## AgAl3 in R-3m, on the lattice of NiAl3
r²SCAN results
Fermi-surface average of vF: 9.377 10⁵ m/s

## Al2Cu in No. 123
WC results
remark: doubtful
Fermi-surface average of vF: 10.03 10⁵ m/s

## B2 ruthenium aluminide
GGA-PBE results
remark: doubtful
Fermi-surface average of vF: 5.591 10⁵ m/s

## MgCuO2 in No. 99, using the MgSnO2 cell parameters
vdW-DF-cx results
Fermi-surface average of vF: 5.656 10⁵ m/s

## MoAg in Cmmm
DFT-LDA results
remark: doubtful
Fermi-surface average of vF: 5.563 10⁵ m/s

## ordered W0.5Mo0.5N in No. 156, +3% equibiaxial strain in (10-10)
GGA-PBEsol results
remark: doubtful: the k-mesh, or the interpolation on it, may be too coarse
Fermi-surface average of vF: 3.612 10⁵ m/s

## TiPtZn2 in No. 225
GGA-PBE results
Fermi-surface average of vF: 2.084 10⁵ m/s

## LiAu3 in No. 221
LDA+SOC results
Fermi-surface average of vF: 7.661 10⁵ m/s

## Na2CdPb in F-43m
revPBE results
remark: doubtful
Fermi-surface average of vF: 6.745 10⁵ m/s

## GaGe in No. 186
MS2 results
remark: doubtful
Fermi-surface average of vF: 9.190 10⁵ m/s

## NaSn3 in Pm-3m
PW91 results
remark: doubtful
Fermi-surface average of vF: 7.060 10⁵ m/s

## 3R-lithium titanium disulfide in No. 166
GGA-PBE results
Fermi-surface average of vF: 3.166 10⁵ m/s
isotropically averaged Drude plasma energy: 3.550 eV
free-carrier plasma energy in the ab plane: 4.264 eV
unscreened plasma frequency along c: 1.196 eV
⟨ρλ⟩ (orientational average): 14.09 10⁻¹⁶ Ω m²
product of resistivity and electron mean free path in the ab plane: 9.802 10⁻¹⁶ Ω m²

## ordered Cd0.75Zn0.25 in No. 221
AM05 results
remark: doubtful
Fermi-surface average of vF: 15.16 10⁵ m/s

## full-Heusler TiCo2Sn, at 4.5 gigapascals
LAK results
Fermi-surface average of vF: 4.525 10⁵ m/s
maximum atom-resolved spin moment: 1.364 μ_B
lab value: TiCo2Sn (Fm-3m) at ambient pressure: ordered moment = 1.03 μB (for Co, Moment per Co)

## MnFe3 in No. 123
GGA-PBEsol results
remark: doubtful
Fermi-surface average of vF: 2.451 10⁵ m/s

## tellurium in No. 221, -2.4% equibiaxial strain in (001)
DFT-LDA results
Fermi-surface average of vF: 15.38 10⁵ m/s